Calculated properties

formula	space group	system	method	remark	result	experimental value
Y3PtNi2	No. 123	-	HSE03	-	density of states within about 0.2 eV of the Fermi energy 0.546 states/eV per atom	-
Al2B5N6P	No. 160	-1.5% biaxial strain in the (0001) plane	TM	-	computed E_gap 0.00 eV	-
SrGaTlS4	No. 125	-	PBEsol	-	bulk modulus 36 GPa	-
ScPd2Au	No. 123	-	rVV10	-	density of states within about 0.2 eV of the Fermi energy 0.227 states/eV per atom; avg. Fermi velocity v_F 3.632 10⁵ m/s	-
Y2NiCu	No. 38	-	PBEsol	without LO-TO splitting	highest Γ-point phonon frequency 189 cm^-1	-
Al2NP	No. 26	-	HLE17	-	m_e* 0.28 m₀	-
hexagonal cobalt(II) sulfide	-	-	HSE06	-	enthalpy of formation -0.25 eV per atom	formation enthalpy -19.3 kcal/mol (298 K)
Ta4CN	No. 164	-	SevenNet-l3i5 (machine-learned potential)	-	VRH shear modulus G 90.40 GPa; E_VRH 243.3 GPa; elastic modulus C11 368.1 GPa; elastic modulus C12 165.1 GPa; elastic modulus C13 221.5 GPa; elastic modulus C33 454.1 GPa	-
GaIn4As5	No. 8	-	LDA	-	enthalpy of formation -0.22 eV per atom	-
Ni5SiAs	P4/mmm	-	PBEsol	-	cell volume per atom 11.5 A^3/atom	-
Si2Al3	R-3m	-	HSE06	-	computed E_gap 0.00 eV	-
SrLaPt2Zn2	No. 164	-	BEEF-vdW	-	cell volume per atom 24.0 A^3/atom	-
RbNa2H3	Immm	+0.75% uniaxial strain along [001]	rSCAN	-	computed E_gap 3.48 eV	-
Au (gold)	-	+1.5% uniaxial strain along [111], other dimensions held	r2SCAN+D4	-	computed E_gap 0.00 eV	unstrained Au (Fm-3m): band gap 0 eV (a metal, no gap)
PdNiIn2	No. 123	-	r2SCAN	-	phonon-limited in-plane resistivity ρ_ab at 300 K 9.410 uOhm cm; phonon contribution to the c-axis resistivity at 300 K 10.74 uOhm cm; λ 0.422; average distance an electron travels between collisions at 300 K 11.82 nm	-
Ni3Cu	No. 139	-	HSE06	-	cell volume per atom 11.1 A^3/atom	-
beta-gallium nitride	-	-	PET-OMAD-S (machine-learned potential)	-	bulk modulus 179 GPa	GaN (hexagonal, P63mc): bulk modulus 188 GPa
WMo2STe3Se2	Cm	-	BEEF-vdW	-	computed E_gap 1.07 eV	-
TiMn2O6	No. 162	-	r2SCAN	not the ground state	magnetization M 0.67 μB/atom	-
Ba2SrMn2O8	No. 166	+1.5% biaxial strain in the (0001) plane, other dimensions held	MACE-MPA-0 (machine-learned potential)	-	lowest optical phonon frequency at Γ (imaginary shown as negative) -79.08 cm^-1	-
Cu3AsSe3S	No. 160	at 2 GPa	r2SCAN	-	cell volume per atom 20.1 A^3/atom	-
MgRuZn	No. 74	-	HSE06	-	computed E_gap 0.00 eV	-
In4GaSb5	No. 44	-1.2% biaxial strain in the (001) plane	PBEsol	-	E_strain 1.881 meV atom⁻¹; mean in-plane stress σ_∥ (positive = tensile) -0.771 GPa	-
BaSrAg4Ge2Si2	No. 38	+1.5% biaxial strain in the (001) plane	HSE06	-	density of states within about 0.2 eV of the Fermi energy 0.291 states/eV per atom; E_strain 3.071 meV atom⁻¹; mean in-plane stress σ_∥ (positive = tensile) 1.471 GPa	-
InPO4	I41/amd	-	PBEsol	-	bulk modulus 150 GPa	InPO4 (Cmcm): bulk modulus 97 GPa (powder, synchrotron XRD in a diamond anvil cell)
LiZn2ScO4	No. 121	on the lattice of LiZn2AlO4	r2SCAN	-	lowest optical phonon frequency at Γ (imaginary shown as negative) 148.1 cm^-1; average high-frequency dielectric constant 3.716; n_∞ (orientational average) 1.928; birefringence (n_e − n_o) 0.010	-
Zr2Ti3Ir	No. 166	-	rev-vdW-DF2	-	density of states within about 0.2 eV of the Fermi energy 1.140 states/eV per atom	-
TiAl2Si	I4/mmm	-	r2SCAN	-	lowest optical phonon frequency at Γ (imaginary shown as negative) 197.3 cm^-1; phonon-limited in-plane resistivity ρ_ab at 300 K 30.93 uOhm cm; phonon contribution to the c-axis resistivity at 300 K 25.52 uOhm cm; λ 0.400; average distance an electron travels between collisions at 300 K 5.967 nm	-
TaGaSeCl4	No. 5	-1% uniaxial strain along [100]	M05-2X	-	computed E_gap 4.78 eV	-
Mg6AuZn	No. 139	-	mBEEF	-	cell volume per atom 19.8 A^3/atom	-
RbBaSrO6Br	No. 160	-	r2SCAN+D3(BJ)	-	cell volume per atom 16.9 A^3/atom	-
PtAl3	Cmcm	-	rMS-RPBEl	-	density of states within about 0.2 eV of the Fermi energy 0.281 states/eV per atom	-